According to DFT (PBEsol), hexagonal LaHfGe$_{3}$ (space group P6$_{3}$/mmc) has a calculated E$_{g}$ of 0.00 eV.

At the HSE06 hybrid DFT level, monoclinic AuInBi (space group C2/m) shows a calculated E$_{g}$ of 0.00 eV.

According to HSE06 hybrid DFT, a (100)-oriented surface of tetragonal Zn$_{2}$SnSiAs$_{4}$ (space group I$\bar{4}$2m) (11.4 Å film) has a calculated E$_{g}$ of 1.05 eV.

According to DFT (PBEsol), tetragonal V$_{2}$MoRu$_{3}$ (space group P4/mmm) has a calculated E$_{g}$ of 0.00 eV.

As measured, Nb2O5 (orthorhombic T-phase, Pbam) has a band gap of 3.42 eV (powder, UV-vis spectroscopy). According to DFT (PBEsol), R-Nb$_{2}$O$_{5}$ has a calculated E$_{g}$ of 2.18 eV.

At the DFT (PBEsol) level, a (11-20) film of BaRhTeO$_{6}$ (about 8 Å thick (on the ordered crystal's own axes), with Se for the outermost O) shows a calculated E$_{g}$ of 0.00 eV.

According to EV93, a (010)-oriented surface of monoclinic FeAsTe (space group P2$_{1}$/c) (9.1 Å film) (remark: doubtful: the gap is so narrow that the bands may be crossed or inverted) has a calculated E$_{g}$ of 0.07 eV.

At the PBEsol+D3(BJ) level, monoclinic Ga$_{3}$Al$_{3}$SbP$_{2}$As$_{3}$ (space group Cm) shows a calculated E$_{g}$ of 1.04 eV.

At the PBE0 level, triclinic K$_{2}$AuI$_{2}$Br$_{3}$ (space group P1) shows a calculated E$_{g}$ of 1.93 eV.

According to HSE12s, monoclinic CuAgZnSiS$_{4}$ (space group Pc) has a calculated E$_{g}$ of 2.77 eV.

According to r2SCAN meta-GGA, a (11$\bar{2}$0)-oriented surface of hexagonal AgIn$_{3}$ (space group P$\bar{6}$m2) (6.5 Å film) has a calculated E$_{g}$ of 0.00 eV.

In the lab, ScNbO4 (monoclinic wolframite-type, P2/c) shows a band gap of 4.8 eV (powder, UV-vis diffuse reflectance). At the HSE06 hybrid DFT level, monoclinic ScNbO$_{4}$ (space group C2/c) shows a calculated E$_{g}$ of 4.99 eV.

At the HSE06 hybrid DFT level, a (110)-oriented surface of tetragonal Fe$_{4}$Rh$_{5}$Zn (space group P4/mmm) (6.3 Å film) shows a calculated E$_{g}$ of 0.00 eV.

According to r2SCAN meta-GGA, monoclinic Sr$_{2}$AgAl (space group P2$_{1}$/m) has a calculated E$_{g}$ of 0.00 eV.

Measurements on bulk LaBS3 (Pna21) find a band gap of 3.18 eV. At the DFT (PBEsol) level, a (100)-oriented surface of monoclinic LaBS$_{3}$ (space group P2$_{1}$/m) (20.1 Å film) shows a calculated E$_{g}$ of 1.28 eV.

At the HSE12s level, tetragonal ScRhPtIn (space group I$\bar{4}$m2) shows a calculated E$_{g}$ of 0.00 eV.